DFT results

Within r2SCAN, Cu4Zn2SiGeS8 [Pm] (remark: without LO-TO splitting) is found to have a highest-frequency Γ mode without LO–TO splitting of 504 cm^-1.
Within vdW-DF-cx, AgAcOS [P4/nmm, #129] is found to have a V/N of 19.3 Å³/atom.
Within LDA, Al2Ga2P3As [P3m1, #156] (remark: doubtful) is found to have an average electronic part of the relative permittivity of 9.924 and a directionally averaged long-wavelength refractive index of 3.150.
zinc-blende BP was studied in DD-PBE0, where its calculated minimum direct energy gap equals 4.120 eV. Experimentally, BP (F-43m) has a smallest direct gap of 4.25 eV (film, photo- and electroreflectance).
intermetallic TiAl3 [P-1, #2] was studied in PBEsol, where its N(E) within ~0.4 eV of E_F equals 0.460 states/eV per atom and its highest phonon frequency at q = 0 for the cell used in the calculation equals 368.6 cm^-1.
Within HISS, the strontium calcium thallium arsenide SrCa2Tl2As4 [C2/m, #12] (lattice parameters set to SrCa2In2As4 values) is found to have a calculated energy band gap of 0.61 eV.
Within mBJ, SrSiF [R-3m, #166] is found to have an electron effective mass of 0.34 mₑ.
Zn5Se3STe [Cm, #8] was studied in r2SCAN, where its polycrystalline longitudinal elastic wave velocity v_l equals 4.465 km/s, its isotropic aggregate V_S equals 2.402 km/s and its Θ_D (elastic) equals 280.2 K.
Zn2Mg2STe3 [Pm, #6] was studied in r2SCAN, where its electron effective mass equals 0.17 mₑ.
Within r2SCAN, ZnMgGeSe4 [I-4, #82] is found to have a C33 of 54.16 GPa, a C44 of 29.86 GPa, a highest phonon frequency at q = 0 for the cell used in the calculation of 298.2 cm^-1, a Voigt-Reuss-Hill Poisson ratio ν_VRH of 0.262, a polycrystalline longitudinal elastic wave velocity v_l of 3.863 km/s and an isotropic aggregate V_S of 2.193 km/s.
Within GFN1-xTB (tight binding), Pb4SSe2Te [R3m, #160] is found to have a wavenumber of the lowest-lying optical phonon at the Brillouin zone centre (negative if imaginary) of 35.49 cm^-1.
Al3NO3 [R-3m, #166] was studied in PBEsol, where its V/N equals 9.1 Å³/atom.